| crystal | space group | system | theory | remark | result | observed |
|---|---|---|---|---|---|---|
| LiSbOSe | R3m | - | PBEsol | - | mh* (harmonic average over directions) 0.569 mₑ | - |
| Al₄P₂BiSb | No. 25 | +1.2% [010] uniaxial strain | MACE-MPA-0 (machine-learned potential) | without LO-TO splitting | maximum zone-center phonon frequency (no LO-TO splitting) 357 cm⁻¹ | - |
| VHfN₂ | No. 187 | under biaxial strain of -1.2% in the (0001) plane | r2SCAN | - | volume 9.9 Å³ per atom | - |
| AgZr₂ | No. 139 | at 3 gigapascals | PBEsol | - | relative change in volume ΔV/V0 -2.573 % | - |
| Sn₂Pb₂N₃F₃ | No. 47 | - | SevenNet-l3i5 (machine-learned potential) | - | formation energy per atom -0.58 eV/atom | - |
| InS | - | sheet, +0.8% uniaxial strain in its plane, at right angles to a shortest lattice vector | HSE06 | - | theoretical lowest direct bandgap 2.611 eV | - |
| AlHfC₂ | No. 166 | - | SevenNet-0 (machine-learned potential) | without LO-TO splitting | maximum zone-center phonon frequency (no LO-TO splitting) 802 cm⁻¹ | - |
| Cd₂MgSTe₂ | No. 44 | ε_biax = +3% in the (100) plane, all other strains zero | PET-OMat-S (machine-learned potential) | - | strain energy Es 14.61 meV/atom; mean in-plane stress σ∥ (positive = tensile) 2.320 GPa | - |
| Cd₂MgSSe₂ | No. 44 | under biaxial strain of -3.6% in the (001) plane | LDA | doubtful | minimum optical phonon frequency ω_min at the Γ point (imaginary modes negative) 37.56 cm⁻¹ | - |
| 2H-niobium(IV) sulfide | - | - | rVV10 | - | density of electronic states g(E) within roughly 0.2 eV on either side of the Fermi level 0.961 states/eV per atom; Hill shear modulus 20.47 GPa; VRH-averaged elastic modulus E 54.22 GPa; C11 163.6 GPa; C12 63.42 GPa; C13 12.81 GPa | - |
| lithium aluminum tetrafluoride | No. 166 | - | PBE | - | mh* (harmonic average over directions) 2.453 mₑ | - |
| FeMnVTi | No. 99 | at 10 gigapascals | LAK | - | theoretical bandgap 0.00 eV | - |
| ordered Cd₀.₆Hg₀.₄S₀.₆Se₀.₄ | No. 160 | under biaxial strain of -0.5% in the (0001) plane | PBEsol+D3 | - | volume 25.1 Å³ per atom | - |
| Ni₃Pt | No. 65 | - | PBE | - | volume 12.3 Å³ per atom | - |
| TiHf2NbO8 | P2 | +1.5% uniaxial strain along [010] | PBEsol | - | volume 13.0 Å³ per atom | - |
| MoHfSe₅ | No. 6 | at 2.5 gigapascals | LDA | - | theoretical bandgap 0.00 eV | - |
| Sb | Pm-3m | - | r2SCAN+D3(BJ) | doubtful | density of electronic states g(E) within roughly 0.2 eV on either side of the Fermi level 0.443 states/eV per atom | - |
| WTiNb₂O₈ | No. 8 | -1.5% [001] uniaxial strain | SevenNet-0 (machine-learned potential) | - | strain energy Es 1.221 meV/atom; σ (uniaxial, tension positive) -1.544 GPa | - |
| ordered CsSnCl₁.₅Br₁.₅ | No. 25 | under biaxial strain of +2.4% in the (001) plane | HSE06 | - | theoretical bandgap 1.58 eV | unstrained CsSnCl1.5Br1.5 (alloy, Pm-3m): band gap = 2.26 eV (diffuse reflectance) |
| MoVGeSi₃ | No. 38 | - | PBEsol | - | crystallographic density Dx 6.294 g/cm3; mean distance to the closest neighbouring atom 2.587 Å; unit-cell parameter a 4.500 Å; b-axis lattice constant 4.514 Å; cell length c 7.892 Å; average distance from the V site to its 10 nearest neighbors 2.608 Å | - |
| ZrNb₃O₈ | No. 65 | under biaxial strain of +3.6% in the (010) plane | PBE | doubtful: the average over energy may be far from the value at the Fermi level itself, and can even change the other way | density of electronic states g(E) within roughly 0.4 eV on either side of the Fermi level 0.816 states/eV per atom | - |
| TaRuBa₂O₆ | No. 123 | ε_biax = +3.6% in the (001) plane, all other strains zero | PBEsol | - | magnetic moment per atom 0.13 μB per atom | - |
| tungsten(IV) telluride | - | two-dimensional crystal, uniaxial ΔL/L0 = -1.6% along the in-plane direction orthogonal to a shortest lattice vector | PBEsol | - | electron affinity 3.49 eV | - |
| Ni₆PtFe | No. 225 | -3% [111] uniaxial strain | PBEsol | - | magnetic moment per atom 0.86 μB per atom | - |
| Nb2Ir3Co3 | P-4m2 | - | PBEsol | - | volume 13.2 Å³ per atom | - |
| Na3ScAs2 | Cmmm | at 4 GPa | PET-MAD-S 1.6 (machine-learned potential) | doubtful: it relaxed to a cell whose proportions differ from the given one's by over 8% | volume 26.3 Å³ per atom | - |
| CrNaRb₂F₆ | No. 225 | - | PBE+U | - | volume 15.9 Å³ per atom | volume = 14.91 Å³/atom (diffraction) |
| SnCdCaH₂ | No. 156 | same cell size and shape as SrCdSnH₂ | PBEsol | - | mean distance to the closest neighbouring atom 2.035 Å; average distance from the Ca site to its 6 nearest neighbors 2.754 Å | - |
| MoNbTe₄ | - | two-dimensional crystal, ε_biax = +1% in plane | PBEsol | - | electron work function 4.92 eV | - |
| Hg₂Cd₄SSe₅ | No. 156 | +1% [0001] uniaxial strain | PBE | - | strain energy Es 0.485 meV/atom; σ (uniaxial, tension positive) 0.586 GPa | - |
| Ga₂Cu | No. 38 | at 1.5 gigapascals | PBEsol | - | unit-cell parameter a 4.000 Å; cell length c 18.21 Å; mean distance to the closest neighbouring atom 2.542 Å; Ga-site bond distance averaged over the first neighbor shell 2.747 Å | - |
| Ga₃Sc₄BN₈ | No. 6 | at 6 gigapascals | PET-OMat-S (machine-learned potential) | - | volume 11.9 Å³ per atom | - |